Calculated properties

HSE06 predicts that monoclinic Ni1 Pd1 S3 [P21/m] has a calculated direct gap Eg^dir of 1.54 eV.

HSE06 predicts that monoclinic Cu1 F4 N1 O1 [P21/m] has a calculated direct gap Eg^dir of 3.59 eV.

HSE06 gives tetragonal Be1 N4 Si2 Zn1 [I-4] a calculated direct gap Eg^dir of 4.97 eV, a theoretical density of 4.18 g cm⁻³ and a decomposition energy (negative if stable) of 58 meV atom⁻¹.

r2SCAN predicts that triclinic Cd1 Hg1 I4 [P-1] has a calculated direct gap Eg^dir of 2.28 eV.

HSE06 predicts that orthorhombic Ag1 B2 Cu1 Se4 [P2221] has a calculated direct gap Eg^dir of 2.44 eV.

In experiments on MgMoO4 (C2/m), the optical gap is 4.97 eV (the energy at which the edge's Urbach tails converge, from 100 to 500 K, by optical absorption, on a single crystal). HSE06 predicts that wolframite-type MgMoO4 has a calculated direct gap Eg^dir of 4.10 eV, a calculated electronic band gap Eg with SOC included of 4.09 eV, a theoretical density of 4.70 g cm⁻³ and a decomposition energy (negative if stable) of 40 meV atom⁻¹.

r2SCANh predicts that chalcopyrite BeSiAs2 [I-42d] has a calculated direct gap Eg^dir of 1.77 eV, a calculated electronic band gap Eg with SOC included of 1.67 eV, a theoretical density of 4.12 g cm⁻³ and a decomposition energy (negative if stable) of -123 meV atom⁻¹.

HSE06 predicts that VO2 [P4/nmm] has a calculated direct gap Eg^dir of 3.56 eV.

HSE06 gives trigonal O7 Pb2 Sb2 [P3121] a calculated direct gap Eg^dir of 2.71 eV.

In experiments on MgSiN2 (Pna21), the smallest direct gap is 6.35 eV (film, optical transmittance) and the density is 3140 kg/m³ (ceramic, 300 K). r2SCANh predicts that chalcopyrite MgSiN2 has a calculated direct gap Eg^dir of 5.00 eV, a theoretical density of 3.18 g cm⁻³ and a decomposition energy (negative if stable) of 34 meV atom⁻¹.

Measurements on GaS (P63/mmc) find a smallest direct gap of 2.8 eV (298 K, approximate one-photon absorption edge), a band gap of 2.5 eV and a density of 3.86 g/cm³ (hexagonal (lamellar)). HSE06+D3 gives hexagonal GaS a calculated direct gap Eg^dir of 2.76 eV, a calculated electronic band gap Eg with SOC included of 2.18 eV, a theoretical density of 4.05 g cm⁻³ and a decomposition energy (negative if stable) of -86 meV atom⁻¹.

When Br2 Cs1 I1 (Pnma) is measured, the density is 4.25 g/cm³. HSE06+D3 gives hexagonal Br2 Cs1 I1 [P63/mmc] a calculated direct gap Eg^dir of 3.01 eV, a calculated electronic band gap Eg with SOC included of 2.55 eV, a theoretical density of 4.51 g cm⁻³ and a decomposition energy (negative if stable) of 97 meV atom⁻¹.

HSE06 predicts that wulfenite (PbMoO4) [I41/a] has a calculated direct gap Eg^dir of 3.88 eV.

HSE06 gives tetragonal Ge1 Se4 Sn1 [P4122] a calculated direct gap Eg^dir of 0.73 eV.

HSE06 gives orthorhombic Al1 O2 Tl1 [Ima2] a calculated direct gap Eg^dir of 3.70 eV and a calculated electronic band gap Eg with SOC included of 3.37 eV.

In experiments on Bi1 O3 Y1 (defective fluorite-type cubic, Fm-3m), the smallest direct gap is 3.6 eV (film, spectroscopic ellipsometry and optical transmission). HSEsol predicts that rhombohedral Bi1 O3 Y1 [R3c] has a calculated direct gap Eg^dir of 4.53 eV, a theoretical density of 7.42 g cm⁻³ and a decomposition energy (negative if stable) of 71 meV atom⁻¹.